Computed values

Rb$_2$NaLiO$_2$ (space group P4/nmm, tetragonal) was studied in DFT (r2SCAN), where its enthalpy of formation equals -1.33 eV atom⁻¹.
Within DFT (r2SCAN), YbCrO3 (space group Pnma) is found to have an average volume per atom of 10.6 A^3/atom.
CoSbO$_4$ (space group I4$_1$md, tetragonal) was studied in hybrid DFT (HSE06), where its net spin moment equals 0.00 μB/atom.
Within DFT (r2SCAN), Fe2MnAl (space group I4/mmm) is found to have a ρ of 6.35 g/cc, an energy above the lowest-energy combination of other phases of 79 meV atom⁻¹ and a cohesive energy of 4.14 eV atom⁻¹.
BaB$_2$O$_4$ (space group P2$_1$/c, monoclinic) was studied in evGW0, where its computed E$_{gap}$ equals 8.80 eV. Experiment gives BaB2O4 (R3c) a band gap of 6.2 eV (direct).
YPaO$_4$ (space group R$\bar{3}$m, rhombohedral) was studied in DFT (r2SCAN), where its average volume per atom equals 13.0 A^3/atom.
Within DFT (r2SCAN), LaCu$_2$ (space group P6/mmm, hexagonal) is found to have an average volume per atom of 20.6 A^3/atom. When LaCu2 (P6/mmm) is measured, the volume is 20.81 Å³/atom (diffraction).
Within PBEsol+DMFT at 600 K, paramagnetic, MnCr$_2$Se$_4$ (space group Fd$\bar{3}$m, cubic) (double counting: following, kelvin: 600) is found to have a gap in the paramagnetic DMFT spectral function of 0.9 eV, a largest persistent on-site moment along one axis in the paramagnetic DMFT solution of 4.7 μ_B and a maximum root-mean-square z component of the instantaneous local moment in DMFT of 4.76 μ_B.
BaPb$_2$Cl$_6$ (space group P$\bar{6}$2m, hexagonal) was studied in r2SCAN+rVV10, where its net spin moment equals 0.00 μB/atom.
Na$_2$SnS$_3$ (space group P2$_1$, monoclinic) was studied in DFT (r2SCAN), where its average volume per atom equals 23.5 A^3/atom.
Within DFT (r2SCAN), Cu2BeZn (space group Fm-3m) is found to have an average volume per atom of 11.1 A^3/atom.
Within DFT (r2SCAN), HgNi$_2$SbTe$_2$ (space group P6$_3$/mmc, hexagonal) is found to have an enthalpy of formation of -0.20 eV atom⁻¹.
Within r2SCAN+U, RbVF$_4$ (space group Cmcm, orthorhombic) is found to have a largest local moment of 1.51 μ_B, a J$_s$ of 0.00 T and an energy of the lowest non-ferromagnetic order relative to the ferromagnetic state of -17 meV per magnetic atom.
Within hybrid DFT (HSE06), Li$_4$CuNCl$_2$ (space group Immm, orthorhombic) is found to have a computed E$_{gap}$ of 2.53 eV.
AgCu3TiS4 (space group P-43m) was studied in DD-r2SCANH with spin-orbit coupling, where its computed E$_{gap}$ equals 2.69 eV.
TeO$_2$ (space group P$\bar{4}$2$_1$c, tetragonal) was studied in hybrid DFT (HSE06), where its computed E$_{gap}$ equals 4.67 eV. In experiments on TeO2 (P41212), the optical gap is 3.5 eV.
CoBC$_4$N$_4$ (space group C2/c, monoclinic) was studied in DFT (r2SCAN), where its ε$_{elec}$ from r2SCAN equals 9.06.
Within r2SCAN+rVV10, HgCdTe$_2$ (space group Cmmm, orthorhombic) is found to have a computed E$_g$^dir of 0.40 eV.
Within DFT (r2SCAN), CeSi (space group P4/mmm, tetragonal) is found to have a net spin moment of 0.00 μB/atom. Experiment gives CeSi (orthorhombic FeB-type, Pnma) a saturation moment per atom of 0.875 μB (single crystal).
VNiGe (space group Pnma, orthorhombic) was studied in DFT (r2SCAN), where its average volume per atom equals 13.2 A^3/atom.
SrPbF$_4$ (space group P4/mmm, tetragonal) was studied in DFT (r2SCAN), where its average volume per atom equals 16.7 A^3/atom.
1T-SnSe$_2$ (space group P$\bar{3}$m1, trigonal) was studied in r2SCAN+rVV10, where its ρ equals 5.80 g/cc, its energy above the lowest-energy combination of other phases equals -64 meV atom⁻¹ and its cohesive energy equals 3.37 eV atom⁻¹. As measured, it has a density of 6.01 g/cm³ (trigonal) and a cohesive energy of 3.03 eV per atom (heats of formation).
Within DFT (r2SCAN), Rb$_5$BiO$_5$ (space group P1, triclinic) is found to have an average volume per atom of 22.5 A^3/atom.
Within r2SCAN+rVV10, CsSiIO$_6$ (space group P312, trigonal) is found to have an enthalpy of formation of -1.54 eV atom⁻¹.
Within r2SCAN+rVV10, CsPbSb (space group Imm2, orthorhombic) is found to have an average volume per atom of 40.8 A^3/atom.
Within DFT (r2SCAN), ZnNi$_2$TeO$_6$ (space group R3, rhombohedral) is found to have a shear modulus μ of 67 GPa and an E of 177 GPa.
Within hybrid DFT (HSE06), CaMnO$_2$ (space group Pmmn, orthorhombic) is found to have a bandgap calculated with the HSE06 hybrid functional of 3.79 eV.
TaVH2Se4 (space group P-6m2) was studied in hybrid DFT (HSE06), where its computed E$_g$^dir equals 2.38 eV.
Within DFT (r2SCAN), K$_2$MgBeP$_2$ (space group Ibam, orthorhombic) is found to have an average volume per atom of 22.2 A^3/atom.
Within DFT (r2SCAN), BaMnCoP$_2$ (space group P4/nmm, tetragonal) is found to have a net spin moment of 0.00 μB/atom.
CoMnS2 (space group R-3m) was studied in hybrid DFT (HSE06), where its computed E$_g$^dir equals 2.31 eV.
CaAuAs (space group P6$_3$/mmc, hexagonal) was studied in DFT (r2SCAN), where its computed E$_{gap}$ equals 0.00 eV.